Calculated properties

RbAgF$_{3}$ (space group I4/mcm) was studied in GGA-PBEsol, where its V/N equals 16 A^3/atom. Measurements on it find a volume of 16.94 Å³/atom (diffraction).
The (001) facet of CdSnO$_{3}$ (space group Pnma) (5.6 Å thick film) was studied in r2SCAN+D3(BJ), where its E$_{vac}$ − E$_{VBM}$ equals 6.5 eV.
Within GGA-PBE, the (010) facet of MgLa$_{2}$TiO$_{6}$ (space group P2$_{1}$/c) (8.4 Å thick film) is found to have a CBM depth below vacuum of 2.8 eV.
Ga$_{3}$PSb$_{2}$ (space group Imm2) was studied in GGA-PBEsol (remark: doubtful: the gap is so narrow that the bands may be crossed or inverted), where its calculated bandgap equals 0.1 eV.
Within GGA-PBE, a substitutional B impurity at the C site (B$_\text{C}$) in Hf$_{2}$CN (space group P-1) (1-in-8 replacement) is found to have a near-Fermi-level density of states (DOS, window half-width ≈ 0.4 eV) of 0.222 states/eV per atom.
Within SevenNet-l3i5 (machine-learned potential), HfTaSi (space group Fmmm) is found to have a compression modulus of 180 GPa.
Within GGA-PBE, a substitutional Sb impurity at the Te site (Sb$_\text{Te}$) in BeTe (space group F-43m) (1-in-16 replacement) is found to have a calculated maximum bandgap in the neighbourhood of the Fermi energy of 1.766 eV and a calculated HOMO-LUMO energy gap ΔE$_{HL}$ of 0.000 eV. Experiment gives undoped BeTe (F-43m) a band gap of 2.8 eV.
MgY (space group P-6m2) was studied in r2SCAN meta-GGA, where its near-Fermi-level density of states (DOS, window half-width ≈ 0.4 eV) equals 1.087 states/eV per atom.
The (100) facet of AlSb (space group I-4m2) (16.3 Å thick film) was studied in rev-vdW-DF2, where its near-Fermi-level density of states (DOS, window half-width ≈ 0.2 eV) equals 0.389 states/eV per atom.
Within MEAM (force field), FeCoNi (space group I4mm) is found to have a polycrystalline shear modulus in the Voigt-Reuss-Hill approximation of 70.22 GPa, an aggregate Young's modulus Y (VRH) of 187.9 GPa, an elastic modulus C$_{11}$ of 345.6 GPa, an elastic modulus C$_{12}$ of 85.09 GPa, an elastic modulus C$_{13}$ of 148.3 GPa and an elastic modulus C$_{33}$ of 284.9 GPa. When FeCoNi (fcc, Fm-3m) is measured, the shear modulus is 62.1 GPa and the Young's modulus is 162.3 GPa (tensile test).
Within GGA-PBE, O substituting for C in a sheet of C (1 in 32) is found to have an E$_{vac}$ − E$_{VBM}$ of 3.9 eV.
Within PBE+D3(BJ), CdZnSiO4 (space group Imma) (remark: doubtful: it includes the strain energy of another functional's geometry) is found to have a ΔE$_{f}$ of -1.8 eV per atom.